Simulation summary

WRuNiSi3 in R3m; DFT-PBEsol (remark: without LO-TO splitting); highest optical phonon frequency at Γ 353 cm-1
Cd2Zn3S5 in C2, (100) surface, 17.6 Å film; DFT-PBEsol; calculated E$_g$^dir 1.160 eV
Pb$_6$Se$_5$Te(10-10) slab in No. 164, 3.8 Å film; HSEsol; IP 4.83 eV
ordered Mg$_{0.4}$Cd$_{0.6}$Te in No. 160; DFT-PBEsol; calculated band gap E$_g$ 1.11 eV; vs measured: Mg0.4Cd0.6Te (alloy, F-43m): band gap = 2.35 eV (film, 5 K)
CuRbF$_3$ in No. 127, neutral interstitial Rb, 30-atom cell; DFT-r2SCAN; max. displacement of host atoms 0.684 Å
InZnAgSe$_3$(010) slab in No. 8, 6.2 Å film; DFT-r2SCAN; calculated E$_g$^dir 1.530 eV
W$_8$Ge$_2$GaSi$_{13}$ in No. 107, close pair; DFT-r2SCAN; density of states within about 0.4 eV of the Fermi energy 0.191 states/eV per atom
TeI$_4$ in No. 2, neutral I vacancy (site 4 of 4), 30-atom cell, I-rich; optB88-vdW (remark: doubtful: it includes the strain energy of another functional's geometry); E$_f$ 1.78 eV
ordered Sr$_2$Si$_{0.5}$Ge$_{0.5}$O$_4$ in No. 7; DFT-r2SCAN; atomic volume 14.5 Å³ per atom
FrK2Ag2AuBi2 in C2/m; DFT-r2SCAN; atomic volume 34.2 Å³ per atom
GaCu$_2$Ni$_3$(100) slab in No. 65, 7.3 Å film; MACE-MPA-0 (machine-learned potential); γ$_{surf}$ 1.74 J/m²
SbBrCl3 in P1, neutral Br vacancy (site 1 of 2), 30-atom cell, from the pure elements; r2SCAN+D4; E$_f$ 1.10 eV
Nb2WMoSe8 in P-6m2, neutral F interstitial, 36-atom cell; HISS; density of states within about 0.4 eV of the Fermi energy 0.176 states/eV per atom
Rb2TlInI4 in P2/m, Se substituting for I (next to 2 In, 3 Rb and 1 Tl), 1 in 16; r2SCAN+rVV10 (remark: doubtful: it includes the strain energy of another functional's geometry); substitution energy 1.69 eV
TiTa$_4$C$_5$ in No. 166; N12; density of states within about 0.4 eV of the Fermi energy 0.314 states/eV per atom
Ga5Al3N4P4 in Pm, As substituting for P (site 2 of 4), 1 in 8; PBE0; calculated maximum gap around the Fermi energy 0.707 eV; calculated energy gap between occupied and unoccupied states 0.707 eV